Calculated properties

At the HSE06@PBE level, cubic BaZrO3 (-1.2% [111] uniaxial strain) shows a calculated energy gap of 4.96 eV. Experiment gives unstrained BaZrO3 (Pm-3m) a band gap of 4.97 eV (powder, 295 K, diffuse reflectance). At the GGA-PBE level, LiBeP [P4/nmm] (+1.5% biaxial strain in (001), no Poisson relaxation) (remark: without LO-TO splitting) shows an ω_max(Γ) of 604 cm-1.